Simulation summary

At the HSE06 level, RbAgH3 (I4/mmm) shows a volume per atom of 16.7 A^3/atom.
At the SCAN+rVV10 level, tetragonal Y2CoPdC (P4/mmm) shows a volume per atom of 17.4 A^3/atom.
According to r2SCAN, MoP (Cmcm) has a volume per atom of 14.0 A^3/atom. In the lab, MoP (P-6m2) shows a volume of 14.35 Å³/atom (diffraction).
According to PET-OMAD-S (machine-learned potential), tetragonal SrRhSi3 (I4mm) has a volume per atom of 17.7 A^3/atom.
According to ωB97X, tetragonal PbS2 (I4/mcm) has a volume per atom of 24.6 A^3/atom.
At the r2SCAN+rVV10 level, cubic IrCu2Al (F-43m) shows a volume per atom of 12.6 A^3/atom.
According to PBEsol, Nb6C2N (P312) has a volume per atom of 13.6 A^3/atom.
According to PBEsol, orthorhombic Cr4Pd (Fmmm) has a volume per atom of 11.9 A^3/atom.
According to SCAN+rVV10, 2H-SnS2 has a volume per atom of 23.1 A^3/atom.
According to PBEsol, wurtzite AlN (P63mc) (+2% uniaxial strain along [0001]) has a volume per atom of 10.6 A^3/atom. As measured, unstrained AlN (P63mc) has a volume of 10.43 Å³/atom (diffraction).
According to HSE06, orthorhombic KHg2AlS4 (I222) (at 1.5 GPa) has a volume per atom of 25.1 A^3/atom.
According to HISS, B2 MnPd (Pm-3m) (-2% biaxial strain in the (110) plane) (remark: not the ground state) has a volume per atom of 15.5 A^3/atom. Measurements on unstrained MnPd (Pm-3m) find a volume of 15.63 Å³/atom (diffraction).